DFT results

compound; space group; case; lab value; method; remark; result
ScGaN2; R-3m; Si substituting for N, 12.5% Si; -; PBE; -; "unit-cell parameter a 3.348 Å; length of lattice vector c 15.22 Å; mean distance between the dopant and its 6 nearest neighbours 2.545 Å; ΔV_atom/V_atom 15.58 %"
Mg4CdS5; I-4m2, no. 119; (100) surface plane, film 6.0 angstroms in thickness; -; HSE03; -; ionization energy 6.51 eV
rock-salt SrO; -; neutral vacancy on the Sr sublattice (VSr), supercell of 32 atoms; -; PBEsol; -; "total spin magnetic moment of the cell 2 Bohr magnetons; maximum local spin moment 0.234 Bohr magnetons"
NbSi2; -; (0001)-oriented film, about 9 Å thick, with tantalum in place of the outermost niobium; -; PBEsol; -; work function Φ 4.22 eV
YInSSe2; -; 2D slab; -; PBEsol; doubtful; electron affinity χ 5.30 eV
MnP-type PdSi; Pnma; -; volume = 14.65 Å³/atom (diffraction); SevenNet-l3i5 (machine-learned potential); -; volume 15.1 Å^3/atom
ZrTa2C3; P-3m1; (10-10) surface, 5.6 Å film; -; PET-MAD-S 1.6 (machine-learned potential); -; E_surf 3.84 J m-2
CoNi2Si6; Immm, no. 71; -; -; PET-OMat-S (machine-learned potential); -; volume 13.0 Å^3/atom
4H hexagonal Ag; -; -; -; PBE; -; "N(E) within ~0.2 eV of EF 0.279 states/eV per atom; average electron speed at the Fermi level 13.65 10⁵ m/s"
zinc-blende MgTe; -; (110) surface plane, film 11.5 angstroms in thickness; -; rSCAN; -; electron affinity χ 3.29 eV
BaZn2As2; Pnma; -; volume = 23.19 Å³/atom (diffraction); LDA; -; volume 21.7 Å^3/atom
InGa3Sb4; R3m, no. 160; -; Ga0.75In0.25Sb (alloy, F-43m): band gap = 0.5 eV (polycrystal, 300 K, electrical and optical); PBE0; -; calculated smallest valence-to-conduction band gap at the same k-point 0.632 eV
gamma′-NbCo3; -; (111) surface plane, film 6.2 angstroms in thickness; -; SevenNet-l3i5 (machine-learned potential); -; E_surf 1.79 J m-2
BVS4; I-4, no. 82; (100) surface plane, film 5.0 angstroms in thickness; -; HSE06; -; ionization energy 6.42 eV
LaRu2Al2B; P4/mmm; Co substituting for Ru, 1 in 8; -; PBE; -; N(E) within ~0.4 eV of EF 0.432 states/eV per atom
TaPt3S2Se6; Pm, no. 6; Sb substitutional on S (SbS) (next to 2 Pt and 1 Ta), 1 out of 6; -; PBE+D3(BJ); -; N(E) within ~0.4 eV of EF 0.265 states/eV per atom
AuCd; R-3m, no. 166; (11-20) surface plane, film 7.5 angstroms in thickness; -; PBEsol; -; N(E) within ~0.2 eV of EF 0.428 states/eV per atom
corundum-type In2O3; R-3c; -; a = 5.487, c = 14.51 Å (α, corundum); r2SCAN; -; "unit-cell parameter a 5.508 Å; length of lattice vector c 14.56 Å"
Ba2TiTaO6; P4/mmm, no. 123; neutral vacancy on the Ba sublattice (VBa), supercell of 30 atoms; -; PBEsol; -; "mean radial displacement of the defect's first coordination shell (positive outward) 0.036 Å; maximum displacement of a host atom from its unrelaxed position 0.157 Å"
YSeH; P-6m2, no. 187; (11-20) surface plane, film 5.7 angstroms in thickness; -; PBEsol; -; "film thickness t from the outermost nuclear positions 4.061 Å; minimum atomic pair distance r_min 2.030 Å"
marcasite-type RuAs2; Pnnm; -; optical gap = 0.8 eV (300 K, direct, approximate); PBEsol0; doubtful; "calculated largest energy gap near the Fermi level 1.722 eV; calculated energy gap between occupied and unoccupied states 1.722 eV"
diamond-cubic Ge; -; substitutional N atom (NGe), x_N = 1.85%; -; PBE; -; "unit-cell parameter a 5.731 Å; mean distance between the dopant and its 4 nearest neighbours 2.170 Å; ΔV_atom/V_atom -1.837 %"
Sn3GeSi2N8; Pm, no. 6; -; -; GLLB-SC; doubtful; harmonic average of the effective mass of holes over crystal directions 1.739 m_0
Cs6TeSF2; Fm-3m; -; -; PBEsol; -; calculated energy gap 2.08 eV